DFT results

Calculations on NbW2Si6 (C2/m) with LDA yield a density of states within about 0.2 eV of the Fermi level of 0.257 states/eV per atom.
Calculations on AuInSeTe (R3m) with PET-OMat-S (machine-learned potential) (remark: without LO-TO splitting) yield a top optical phonon of 154 cm⁻¹.
Experimentally, Cs2SnI6 (Fm-3m) has a volume of 43.67 Å³/atom (293 K, diffraction). Calculations on Cs2SnI6 double perovskite with PBEsol yield a volume of 42.8 Å³ per atom.
With PBE, we obtain for the ordered Hf0.8Zr0.2C(1 0 0) surface (C2/m) (film thickness 18.9 Å) (remark: doubtful: it includes the strain energy of another functional's geometry) a surface energy of 4.06 J/m².
With PET-OMat-S (machine-learned potential), we obtain for the FeCo2Ni(1 0 0) surface (I-4m2) (film thickness 7.0 Å) a surface energy of 2.54 J/m².
Calculations on the (100) surface of Si5C (Imm2) (3.5 Å film) with PBEsol yield an ionization potential of 5.21 eV.
With PBE0@PBE, we obtain for the ordered Sn0.5Si0.5O2(0 1 0) surface (Cmmm) (film thickness 12.9 Å) an electron affinity of 4.83 eV.
Calculations on a neutral Ta vacancy in Be2YTaSi2 (P-3m1) (24-atom cell, from the pure elements) with PET-MAD-S 1.6 (machine-learned potential) yield a defect formation energy of 2.24 eV.
Calculations on a two-dimensional (2D) nanosheet of Sb2Se2Te (R3m) (2L) with HSE06@PBE yield a computed band gap of 0.56 eV.
Calculations on a neutral Hf-site vacancy in Hf3InN4 (Pm-3m) (periodic cell with 32 atoms) with PBE yield a mean outward shift of the defect site's first shell of neighbours of 0.096 Å and a largest shift of a host atom of 0.176 Å.
Calculations on rhombohedral perovskite LaGaO3 with PBEsol yield an energy of formation of -2.81 eV per atom.
Calculations on BaYbPBr (R3m) with PBE yield a lattice constant a of 4.445 Å, a lattice constant c of 22.55 Å, a density of 5.441 g/cm³, a mean distance to the nearest neighbour of 3.038 Å and a shortest distance between two atoms of 2.899 Å.
In the lab, Ti (phase not stated) shows a mean surface energy of 1.7 J/m² (high temperature, printed temperature unit doubtful). Calculations on the omega-Ti(0001) surface (film thickness 14.9 Å) with PBE yield a surface energy of 1.87 J/m².
Calculations on a (001) film of SiO2 (about 9 Å thick, with S for the outermost O) with r2SCAN yield an electron affinity of 3.95 eV.
Calculations on a neutral Ga vacancy in delafossite CuGaO2 (R-3m) (28-atom cell, from the pure elements) with PBEsol yield a defect formation energy of 6.21 eV.
With PBEsol, we obtain for the orthorhombic CrB(0 0 1) surface (film thickness 5.8 Å) a surface energy of 4.28 J/m².
Calculations on KBiO3 (R-3) with PBEsol+D3 yield a shear modulus (Hill average) of 23.79 GPa, a Young's modulus (Hill average) of 62.80 GPa, an elastic constant C11 of 120.5 GPa, an elastic constant C12 of 68.50 GPa, an elastic constant C13 of 27.71 GPa and an elastic constant C33 of 71.16 GPa.
With PBEsol, we obtain for Rh2CuAl (Pmm2) a lattice constant a of 2.724 Å, a lattice constant b of 3.646 Å, a lattice constant c of 5.271 Å, a density of 9.399 g/cm³, a mean distance to the nearest neighbour of 2.577 Å and a mean distance from Rh to its 12 nearest neighbours of 2.656 Å.
Calculations on TiZr2SnS8 (C2/m) with PET-OMat-S (machine-learned potential) yield a shear modulus (Hill average) of 25.08 GPa, a Young's modulus (Hill average) of 62.30 GPa, a highest zone-centre vibration of the computed cell of 323.5 cm⁻¹ and an energy of mixing from TiSn3S8 and TiZr3S8 in the R-3m structure of 32.97 meV/atom.
Calculations on NiAl4 (I4/m) with PBEsol yield an energy of formation of -0.18 eV per atom.
With PBE, we obtain for ordered Ga0.2Al0.8As (I-4) a computed smallest direct gap of 1.655 eV.
Calculations on a neutral Al-on-Ga antisite (site 2 of 2) in ordered In0.4Ga0.4Al0.2As (Cm) (relative to the pure elements, supercell of 30 atoms) with LDA yield a defect formation energy of -0.31 eV.
Calculations on FeNi5O6 (C2/m) with PBE (remark: not the ground state; doubtful) yield a density of states within about 0.4 eV of the Fermi level of 0.594 states/eV per atom and a spin polarisation near the Fermi level of -47.17 %.
Experiment gives HfGeO4 (I41/a) a volume of 10.34 Å³/atom (diffraction). Calculations on HfGeO4 (P2/c) with PBEsol yield a volume of 12.2 Å³ per atom.